When TaVO5 (space group P21/m) is calculated with PBE+D3(BJ) (remark: doubtful: the cell's symmetry or starting geometry may have kept it from a lower structure), the reciprocal of the direction-averaged inverse hole effective mass is 2.624 m_0.
We ran MACE-MPA-0 (machine-learned potential) on Ga3AsSb2 (space group Imm2) (+0.8% biaxial strain in the (001) plane) and found that its mean atomic volume is 28 Å³ per atom.
When Mg2ZrO4 (space group Imma) (+2% uniaxial strain along [010]) is calculated with PBE, the effective mass of electrons is 1.29 m_0.
We ran r²SCAN on orthorhombic perovskite GaYO3 and found that its heat of formation is -3.0 eV per atom.
We ran PBE on monoclinic Ni2Pt2GeSi3 (space group Pm) and found that its mean atomic volume is 14 Å³ per atom.
When Sn2Cu5Te7 (space group C2) (-2% uniaxial strain along [001]) is calculated with PET-OMat-S (machine-learned potential), the mean atomic volume is 29 Å³ per atom.
We ran SevenNet-0 (machine-learned potential) on LiMg2Co3O8 (space group R3m) and found that its isotropic shear modulus μ (Hill approximation) is 36.84 GPa, its isotropic Young's modulus in the Voigt–Reuss–Hill (VRH) scheme is 97.53 GPa, its single-crystal elastic constant C11 is 154.0 GPa, its single-crystal elastic constant C12 is 74.91 GPa, its single-crystal elastic constant C13 is 53.47 GPa and its single-crystal elastic constant C33 is 158.8 GPa.
We ran B3LYP on rock salt YN ([110] axis strained uniaxially by -1.6%) and found that its computed Eg (direct) is 1.993 eV. Experimentally, unstrained YN (Fm-3m) has a smallest direct gap of 1.45 eV (powder, optical absorption edge).
When trigonal PbSb2O6 (space group P-31m) is calculated with PBE, the mean atomic volume is 15 Å³ per atom. When it is measured, the volume is 14.54 Å³/atom (diffraction).
When Hg (space group P63/mmc) is calculated with PBE (remark: doubtful: it relaxed to a cell whose proportions differ from the given one's by over 8%), the mean atomic volume is 32 Å³ per atom. Measurements on Hg (P21/c) find a volume of 45.13 Å³/atom (diffraction).
When rhombohedral AlGaO3 (space group R32) (-1.2% equibiaxial strain in (10-10)) is calculated with HSE06@PBE, the computed Eg (direct) is 5.708 eV. In the lab, AlGaO3 (alloy, R-3c) shows a band gap of 6.45 eV (film, XPS energy-loss onset).
We ran PBEsol+D3(BJ) on tetragonal Cd2HgSeTe2 (space group I-4m2) and found that its isotropic shear modulus μ (Hill approximation) is 13.19 GPa, its isotropic Young's modulus in the Voigt–Reuss–Hill (VRH) scheme is 36.47 GPa, its single-crystal elastic constant C11 is 72.94 GPa, its single-crystal elastic constant C12 is 35.39 GPa, its single-crystal elastic constant C13 is 46.88 GPa and its single-crystal elastic constant C33 is 59.93 GPa.